First-principles data

formula & symmetry & expt. & theory & remark & calculated band gap [eV] \\
\hline
Y$_{4}$Ni$_{3}$RuSi$_{4}$ & P$\bar{4}$m2, #115 & - & HSE06 & - & 0.00 \\
PmAlH6 & R-3m & - & r2SCAN & 4f levels left out & 2.54 \\
Y$_{3}$Zr$_{3}$TaN$_{8}$ & R$\bar{3}$m, #166 & - & HSE06 & - & 0.00 \\
K$_{4}$Y$_{3}$ScSe$_{8}$ & R$\bar{3}$m, #166 & - & r²SCAN+rVV10 & - & 2.04 \\
NaIr(SO$_{4}$)$_{2}$ & C2/m, #12 & - & HSE06 & - & 3.74 \\
CaSnO3 & I4/mcm & CaSnO3 (Pnma): band gap = 4.4 eV (powder, diffuse reflectance) & HSE06 & - & 4.05 \\
SrSc$_{4}$Te$_{6}$ & Cmcm, #63 & - & r²SCAN+rVV10 & - & 0.00 \\
K$_{2}$TlBi & Pbcm, #57 & - & HSE06 & - & 0.00 \\
BiRhS$_{2}$ & P3m1, #156 & - & HSE06 & - & 0.00 \\
Ca2Rh4IrB4 & Fmmm & - & r2SCAN & - & 0.00 \\
NiIrCuAl & F-43m & - & r2SCAN & - & 0.00 \\
LiTlCe$_{2}$Br$_{8}$ & P2/m, #10 & - & HSE06 & - & 3.82 \\